| crystal | symmetry | case | functional | volume [Å3/atom] | lab value |
|---|---|---|---|---|---|
| Sc2FeAlC | P4/mmm | at 3 GPa | r²SCAN+rVV10 | 14.6 | - |
| Ni-Rh-Pd compound NiRh7Pd2 | C2 | - | PBEsol | 13.4 | - |
| Zr-Nb-Pt compound ZrNb3Pt8 | Immm | - | PBEsol | 16.2 | - |
| YAuZn | Pnma | - | r2SCAN | 20.3 | - |
| fergusonite gadolinium niobate | - | +1% axial strain in the [010] direction | PBEsol | 12.5 | - |
| nickel germanide (NiGe4) | P3121 | - | r2SCAN | 16.7 | - |
| C6H8B2O4 | P-1 | - | rVV10 | 8.9 | volume 9.30 Å³/atom (293 K, diffraction) |
| indium gallium aluminum phosphide (In3Ga4AlP8) | Pm | - | PBEsol | 22.0 | - |
| V-Ni compound VNi7 | Fm-3m | +2% biaxial strain parallel to (001) | PBEsol | 10.7 | - |
| B1 terbium monotelluride | - | +1% biaxial strain parallel to (110) | PBEsol | 29.3 | unstrained TbTe (Fm-3m): volume 28.40 Å³/atom (diffraction) |
| reidite (ZrSiO4) | I41/a | +0.75% biaxial strain in the (110) plane | rigid-ion Morse (force field) | 10.0 | unstrained ZrSiO4 (I41/a): volume 9.81 Å³/atom (diffraction) |
| Ir-Al compound Ir2Al3 | P63/mmc | pressurized to 6 GPa | MS-B86bl | 15.9 | - |